Simulation summary

LiAg2Al (P4/mmm), +1% biaxial strain in the (001) plane by BLYP → wavenumber of the lowest-lying optical phonon at the Brillouin zone centre (negative if imaginary) 60.85 cm⁻¹
w-boron nitride (P63mc, No. 186) by DFT (r2SCAN) → bulk elastic modulus 391 GPa; vs observed: bulk modulus = 410 GPa (wurtzite)
TiTaCN (R3m) by DFT-PBE → density ρ 10.06 g/cm^3, mean distance to the closest neighbouring atom 2.170 Å, a-axis length 3.094 Å, c-axis length 15.22 Å, avg. NN distance at the Ta site (6 neighbors) 2.204 Å
CsNbO3 (Amm2) by GW (G0W0 from PBEsol) → calculated band gap 5.73 eV
ordered Sc0.4In0.4Al0.2N (R3m, No. 160) by DFT-PBEsol → calculated band gap 0.92 eV
Sn2Pb6Se5Te3 (Pm) by rVV10 → ΔH_f -0.47 eV/atom
AlZr2 (I4/mcm, No. 140), +1% equibiaxial strain in (001), other strain components zero by DFT-PBEsol → density of states within about 0.2 eV of the Fermi energy 1.124 states/eV per atom, E_strain 2.551 meV atom⁻¹, average in-plane stress (tensile positive) 2.179 GPa
Pt2SnS6 (P-31m, No. 162) by SevenNet-l3i5+D3(BJ) (machine-learned potential) → Hill shear modulus 20.51 GPa, polycrystalline Young's modulus (Hill) 52.85 GPa, C11 127.2 GPa, C12 45.80 GPa, C13 22.18 GPa, C33 32.97 GPa
Zn2EuGe2 (P4/nmm, No. 129), (110) in-plane biaxial strain of +4.5% by DFT-PBEsol → perpendicular strain ε_⊥ along the (110) normal -2.828 %
SnPb4S3Te2 (I4mm, No. 107), [110] axis strained uniaxially by +2% by DFT (LDA) → a-axis length 4.343 Å, c-axis length 30.10 Å, density ρ 7.598 g/cm^3, mean distance to the closest neighbouring atom 2.885 Å, d_min(Pb–first shell) 2.834 Å, longest Pb–X distance (X = first-shell neighbor) 3.346 Å
In2Ga4ScAlSe12 (P1) by AM05 → electron effective mass m* 0.18 m0
ordered Cd0.5Hg0.5Se0.25Te0.75 (Cm, No. 8) by DFT-PBE (remark: doubtful) → Hill shear modulus 12.31 GPa, polycrystalline Young's modulus (Hill) 33.17 GPa, Poisson's ratio (Voigt–Reuss–Hill average) 0.347, v_L (polycrystal) 2.856 km/s, transverse sound velocity v_t of the polycrystalline aggregate 1.381 km/s, Debye temperature from elastic constants 141.3 K
hcp Mg (P63/mmc) by DFT (r2SCAN) → cell volume per atom 22.6 Å³ per atom; vs observed: volume = 23.79 Å³/atom (diffraction)
Zn2GeSiN4 (Pc) by SevenNet-0 (machine-learned potential) → Hill shear modulus 92.29 GPa, polycrystalline Young's modulus (Hill) 235.9 GPa
ordered Si0.5Ge0.5 (Pmma, No. 51) by hybrid DFT (HSE06) → calculated band gap 0.95 eV; vs observed: Si0.5Ge0.5 (alloy, amorphous): optical gap = 1.43 eV (film, hydrogenated a-Si,Ge:H, about 50 at.% Ge, magnetron sputtered, Tauc plot)
GeSi2 (C2/m, No. 12), [100] axis strained uniaxially by +3.6% by Tersoff (force field) (remark: without LO-TO splitting) → highest optical phonon frequency at Γ 507 cm⁻¹
InGa5N6 (Cm, No. 8) by vdW-DF-C09 → ΔH_f -0.68 eV/atom
SnSi2 (Fm-3m, No. 225) by DFT (LDA) → density of states within about 0.2 eV of the Fermi energy 0.619 states/eV per atom, average Fermi velocity 10.29 10⁵ m/s
Hg2Ga2SSe3 (P3m1) by DFT (LDA) → calculated band gap 0.00 eV
HfSSe (P-3m1, No. 164) by PBE+D3(BJ) → cell volume per atom 22.9 Å³ per atom
brookite titania (Pbca, No. 61), (100) in-plane biaxial strain of +1.5% by DFT-PBE → longest Ti–X distance (X = first-shell neighbor) 2.138 Å, perpendicular strain ε_⊥ along the (100) normal -1.396 %
W10GeSi5 (Fmm2), +3.6% uniaxial strain along [010] by DFT-PBEsol → density of states within about 0.4 eV of the Fermi energy 0.562 states/eV per atom, E_strain 20.41 meV atom⁻¹, σ_uniaxial (tensile > 0) 12.32 GPa
CsRbFe4As4 (Cmmm) by DFT (LDA) → electronic density of states at the Fermi level N(E_F) 0.948 states/eV per atom, electron spin polarization in an energy window around E_F -73.90 %, largest local spin magnetic moment μ_spin 1.008 μB
Ti2ZrBa3O9 (P4/mmm, No. 123) by DFT-PBEsol → a-axis length 4.060 Å, c-axis length 12.08 Å, density ρ 6.197 g/cm^3, mean distance to the closest neighbouring atom 2.158 Å, d_min(Ti–first shell) 1.937 Å, longest Ti–X distance (X = first-shell neighbor) 2.030 Å